Calculated properties

[DFT-HSE06] (10-11)-oriented Ta7V6 surface [R-3m], 4.3 Å slab (remark: doubtful: it includes the strain energy of another functional's geometry): γ_surf = 3.0 J/m^2
[SevenNet-l3i5 (machine-learned potential)] Mg3Y3PdGa2 [P31m], neutral Y vacancy, 27-atom cell, from the pure elements: defect formation energy = 2.5 eV
[DFT-PBEsol] magnesium tetraboride [Pnma], O atom occupying a B lattice site (5-fold site), 1-in-32 replacement: unit-cell parameter a = 5.391 Å, unit cell dimension b = 4.330 Å, lattice parameter c = 7.557 Å, mean dopant–neighbour distance over the 5 closest atoms = 1.921 Å, relative change in volume per atom = -0.132 %
[DFT-r2SCAN] YPdZnGe2 [I-4m2]: unit-cell parameter a = 4.095 Å, lattice parameter c = 10.71 Å
[DFT-r2SCAN] Ti5Si3O [P6_3/mcm], neutral O vacancy, calculated in a cell of 36 atoms: average nearest-neighbor outward relaxation at the defect site = 0.029 Å, largest displacement magnitude among host-lattice atoms = 0.079 Å
[DFT (LDA)] (0 1 0)-oriented Ni6GaAl5 surface [Cmmm], 6.1 Å slab (remark: doubtful): DOS near E_F (about ±0.2 eV) = 0.491 states/eV per atom
[PET-OMat-S (machine-learned potential)] (0 1 0)-oriented indium monobismuthide surface [Pmmn], 11.3 Å slab: γ_surf = 0.2 J/m^2
[PBEsol+D3(BJ)] (1 0 0)-oriented In5GaSb6 surface [C2], 20.5 Å slab: EA = 4.1 eV
[DFT-PBEsol] Ti2TaSb [P4/mmm]: formation enthalpy = -0.4 eV/atom
[DFT-HSE06] (0 0 1)-oriented Ca2Ni surface [Cmcm], 7.9 Å slab: theoretical VBM–CBM gap = 0.0 eV
[DFT-HSE06] Cu2CdGeTe4 [I-42m], Sn atom occupying a Cd lattice site, 1-in-5 replacement (remark: doubtful): energy of substitution = 1.4 eV
[DFT-HSE06] In3Ga2As4Sb [Cm], neutral Ga-on-In antisite (site 2 of 3), calculated in a cell of 30 atoms: theoretical max. energy gap near E_F = 0.441 eV, theoretical E_gap (HOMO-LUMO) = 0.441 eV
[PET-OMat-S (machine-learned potential)] Y3PTe2 [P-3m1]: average volume per atom = 27 Å^3/atom
[EAM (force field)] Ni5Cu4 [I4/mmm]: C44 = 109.8 GPa, VRH Poisson's ratio = 0.279, polycrystalline longitudinal sound velocity = 5.280 km/s, polycrystalline shear wave velocity = 2.922 km/s, elastic-constant Debye temperature T_D = 432.1 K
[PBEsol+DMFT] Sr4CrMoO8 [Cmmm]: largest long-lived d-shell local moment in the paramagnetic state = 2.770 μB, maximum equal-time d-shell moment = 2.962 μB
[DFT-HSE06] Ru3Co3Ge2Si4 [Amm2], neutral Co-on-Ru antisite (next to 4 Co, 2 Ge, 2 Ru and 6 Si), 36-atom cell, from the pure elements (remark: doubtful: it includes the strain energy of another functional's geometry): defect formation energy = 0.8 eV
[DFT-HSE06] perovskite zinc metagermanate [Pnma], Ti atom occupying a Ge lattice site, 1-in-8 replacement: theoretical max. energy gap near E_F = 4.320 eV, theoretical E_gap (HOMO-LUMO) = 4.320 eV
[SevenNet-l3i5+D3(BJ) (machine-learned potential)] Hf2Zr2S5Se3 [P3m1], neutral interstitial Li atom, 36-atom cell, chemical potentials of the pure elements: defect formation energy = -2.1 eV
[DFT-r2SCAN] CaAuIn2 [Cmcm]: unit-cell parameter a = 4.595 Å, unit cell dimension b = 10.85 Å, lattice parameter c = 7.589 Å; vs expt.: a = 4.564, b = 10.748, c = 7.597 Å (single crystal, single-crystal X-ray diffraction, on the paper's own axes)
[DFT (LDA)] Cs2ScCoBr6 [P-3m1] (remark: doubtful: it includes the strain energy of another functional's geometry): formation enthalpy = -1.8 eV/atom
[DFT-PBEsol] Fe4NiAl3 [Cmmm]: magnetic moment = 0.2 μ_B/atom
[DFT-r2SCAN] Li2MgMnF6 [R3]: largest single-site spin moment (m_max) = 4.399 μB
[DFT-HSE06] (0 0 1)-oriented YPo surface [Fm-3m], 15.6 Å slab: theoretical VBM–CBM gap = 0.0 eV
[DFT-PBEsol] Ba3YNb2O9 [P-3m1], neutral Ba vacancy (site 2 of 2), 30-atom cell, chemical potentials of the pure elements: defect formation energy = 3.0 eV
[DFT-r2SCAN] Sr2PtNiO6 [R-3]: unit-cell parameter a = 5.563 Å, lattice parameter c = 13.07 Å, density = 7.464 g/cm3, ⟨d_NN⟩ = 2.038 Å, separation of the closest pair of atoms = 1.930 Å
[DFT-r2SCAN] Ti3Ru4Al, (100) film, about 9 Å thick ({110} on the underlying cubic axes): workfunction = 4.6 eV
[DFT-HSE06] (1 0 1)-oriented HfTi2Si2 surface [P4/mbm], 9.0 Å slab: DOS near E_F (about ±0.2 eV) = 0.484 states/eV per atom
[DFT-PBEsol] (1 0 0)-oriented In2GaP2Sb surface [I-4m2], 10.5 Å slab: theoretical VBM–CBM gap = 0.3 eV
[DFT-r2SCAN] ScGeSbTe4 [Cm], neutral Sc vacancy (site 2 of 2), 42-atom cell, from the pure elements (remark: doubtful): defect formation energy = 4.7 eV
[DFT-r2SCAN] ZrPt6Cu [P4/mmm], neutral Zr vacancy, calculated in a cell of 32 atoms: average nearest-neighbor outward relaxation at the defect site = -0.049 Å, largest displacement magnitude among host-lattice atoms = 0.068 Å
[r2SCAN+rVV10] CsCaMnCl6 [C2], (100) surface, 13.8 Å film: magnetic moment = 0.4 μ_B/atom
[DFT-HSE06] (11-20)-oriented BaV2F6 surface [P-31m], 5.5 Å slab (remark: not the ground state): γ_surf = 0.6 J/m^2